First-principles data

formula, symmetry, case, method, average volume per atom [Å^3/atom], experimental value
trigonal Ag2TeO2, P-3m1, -, r2SCAN+rVV10, 19.7, -
beta-Cd3TeO6, -, -, r2SCAN+rVV10, 13.0, -
hexagonal Ca2Cu2S3, P63/mmc, -, r2SCAN, 18.8, -
triclinic Cu2Mo2O5, P-1, -, r2SCAN, 11.5, -
MnZrO3, R-3, -, r2SCAN+U, 12.3, -
orthorhombic LaCu3Sb2, Cmcm, -, r2SCAN+rVV10, 19.9, -
trigonal Cu2CTe3, P3121, -, r2SCAN+rVV10, 25.2, -
rhombohedral AgSnBr3, R3c, -, r2SCAN+rVV10, 31.1, -
orthorhombic CuSb2, Pnnm, -, r2SCAN+rVV10, 22.8, -
tetragonal Ti5FePd14, P4/m, -, r2SCAN, 14.7, -
YGe3N3, C2, -, r2SCAN, 15.7, -
Ni3Sb4, P2/m, no spin, r2SCAN+rVV10, 18.8, -
Cd3SeS2, Cmc21, -, r2SCAN+rVV10, 26.1, -
monoclinic TiWN3, P2/m, -, r2SCAN, 10.2, -
triclinic Ni10Co7Fe6Si7O40, P1, -, r2SCAN, 9.8, -
orthorhombic MoMnP, Pnma, -, r2SCAN, 12.7, -
hexagonal RhInSb2, P63/mmc, -, r2SCAN+rVV10, 23.7, -
NbO(SeO3)F, P21/c, -, r2SCAN+rVV10, 14.3, -
cubic Mn3WO6, Ia-3, -, r2SCAN+U, 11.9, Mn3WO6 (R-3): volume = 11.96 Å³/atom (diffraction)
tetragonal MnInAlSe4, I-4, -, r2SCAN+rVV10, 26.4, -
rhombohedral Au2Al3, R-3m, -, r2SCAN, 18.7, -
trigonal Mn2TcO6, P-31m, -, r2SCANh, 9.6, -
Ru3S, P4/nmm, -, r2SCAN+rVV10, 15.9, -
orthorhombic Cm6NiSb2, Immm, -, r2SCAN, 28.0, -